Simulation summary

Task: estimate the DFT-PBEsol result for A15 V3As in Pm-3n.
Answer: polycrystalline P-wave velocity 7.058 km s⁻¹, transverse elastic wave velocity in the polycrystal 3.971 km s⁻¹ and θD^el 562.7 K

Q: What does Stillinger-Weber (force field) give for Hg2SSe in P3m1?
A: The lowest zone-center optical phonon frequency (negative if imaginary) is 49.95 cm^-1.

Q: What does DFT-PBEsol give for PbMgSe2 in P4/mmm?
A: The B0 is 57 GPa.

Q: What does DFT (LDA) give for delafossite ScCuO2 in R-3m (+3% biaxial strain in the (10-10) plane)?
A: The me* is 0.71 mₑ.

Q: What does PET-OMat-S+D3(BJ) (machine-learned potential) give for Al3P2Sb in I-4m2 (+1.6% biaxial strain in the (001) plane)?
A: The average lattice thermal conductivity at 300 K is 25.23 W/(m·K), the in-plane (⊥ c) lattice thermal conductivity at 300 K is 30.54 W/(m·K), the lattice thermal conductivity parallel to c (300 K) is 14.63 W/(m·K) and the average lattice thermal conductivity of the isotopically pure crystal at 300 K is 25.52 W/(m·K).

Q: What does DFT (r2SCAN) give for RuHfN in P3m1?
A: The D(E) averaged from about 0.2 eV below to about 0.2 eV above EF is 0.666 states/eV per atom, the Fermi-surface average of vF is 3.705 10⁵ m/s, the GH is 60.56 GPa, the VRH Young's modulus is 166.2 GPa, the stiffness matrix element C11 is 303.1 GPa and the stiffness matrix element C12 is 182.9 GPa.

Task: estimate the DFT-PBE result for RuNbWTa in F-43m.
Answer: calculated energy band gap 0.00 eV

Task: estimate the vdW-DF-cx result for CuS2 (copper disulphide) in Pa-3 (remark: doubtful: it includes the strain energy of another functional's geometry).
Answer: formation energy from the elements -0.33 eV per atom

Q: What does MACE-MPA-0 (machine-learned potential) give for GaBAsSb in R3m (+1.6% isotropic strain within the (0001) plane)?
A: The strain energy is 4.837 meV per atom and the mean in-plane normal stress in the tension-positive convention is 2.241 GPa.

Q: What does PET-OMat-S (machine-learned potential) give for Ca2PI in R-3m?
A: The average lattice thermal conductivity at 300 K is 2.332 W/(m·K), the in-plane (⊥ c) lattice thermal conductivity at 300 K is 2.745 W/(m·K), the lattice thermal conductivity parallel to c (300 K) is 1.504 W/(m·K) and the average lattice thermal conductivity of the isotopically pure crystal at 300 K is 2.342 W/(m·K).

Task: estimate the DFT (r2SCAN) result for VMoHfC2 in R3m.
Answer: stiffness matrix element C33 461.0 GPa, stiffness matrix element C44 120.4 GPa, direction-averaged ωp 3.915 eV, intraband plasma energy for polarisation parallel to the basal plane 3.970 eV, c-axis unscreened plasma energy 3.800 eV and orientation-averaged ρλ product 17.14 10⁻¹⁶ Ω m²

Q: What does DFT-PBEsol give for Cu2SrGe2 in I4/mmm?
A: The mean atomic volume is 18.0 Å³ per atom.

Task: estimate the DFT-PBEsol result for WNb in P4/nmm (superlattice with a 2 + 2 repeat).
Answer: D(E) averaged from about 0.4 eV below to about 0.4 eV above EF 0.616 states/eV per atom, direction-averaged ωp 7.815 eV, intraband plasma energy for polarisation parallel to the basal plane 7.956 eV, c-axis unscreened plasma energy 7.524 eV, orientation-averaged ρλ product 7.138 10⁻¹⁶ Ω m² and product of resistivity and electron mean free path in the ab plane 6.795 10⁻¹⁶ Ω m²

Task: estimate the HSE06@PBE result for zinc-blende cadmium(II) selenide in F-43m (-1.6% isotropic strain within the (001) plane).
Answer: calculated direct band gap 1.349 eV
Experiment gives unstrained CdSe (zincblende, F-43m) a band gap of 1.7 eV (300 K).

Q: What does PET-OMAD-S (machine-learned potential) give for TlNi2S2 in I4/mmm?
A: The mean atomic volume is 17.3 Å³ per atom.
Experimentally, TlNi2S2 (I4/mmm) has a volume of 18.36 Å³/atom (diffraction).

Q: What does DFT-PBEsol give for GaAl2As2Sb in I-4m2?
A: The hole effective mass (harmonic mean over directions) is 0.150 mₑ, the GH is 35.54 GPa, the VRH Young's modulus is 89.90 GPa, the stiffness matrix element C11 is 118.2 GPa and the stiffness matrix element C12 is 25.26 GPa.

Q: What does DFT (r2SCAN) give for B2 ZnCu (at 8 gigapascals)?
A: The ρ(300 K) is 3.3 μΩ cm.
In the lab, ZnCu (β, Pm-3m) at ambient pressure shows a resistivity of 4 μΩ cm (298 K, ordered, approximate, read from composition curve).

Task: estimate the DFT-PBEsol result for ZnMgO2 in P-6m2.
Answer: lowest zone-center optical phonon frequency (negative if imaginary) 196.4 cm^-1

Q: What does DFT (LDA) give for AlIrRuTi in F-43m?
A: The lowest zone-center optical phonon frequency (negative if imaginary) is 219.3 cm^-1.

Task: estimate the DFT (r2SCAN) result for SnAu5 in R32.
Answer: out-of-plane (c-axis) ρλ product 15.74 10⁻¹⁶ Ω m²

Task: estimate the PET-OMat-S (machine-learned potential) result for NbWCSi in Pmm2.
Answer: B0 222 GPa

Task: estimate the DFT-PBEsol result for NbTiC2 in P4/mmm (superlattice with a 1 + 1 repeat).
Answer: mean atomic volume 10.5 Å³ per atom

Q: What does DFT-PBEsol give for zinc-blende ZnS in F-43m (remark: without LO-TO splitting)?
A: The highest-frequency Γ mode without LO–TO splitting is 277 cm^-1.
Measurements on it find a highest zone-centre phonon of 277.5 cm⁻¹ (16 K, Raman scattering).

Task: estimate the DFT (LDA) result for rock-salt ZrC in Fm-3m (+2.25% shear strain between [110] and [001]).
Answer: D(E) averaged from about 0.2 eV below to about 0.2 eV above EF 0.150 states/eV per atom, strain energy 3.213 meV per atom and shear component of the stress tensor 3.709 GPa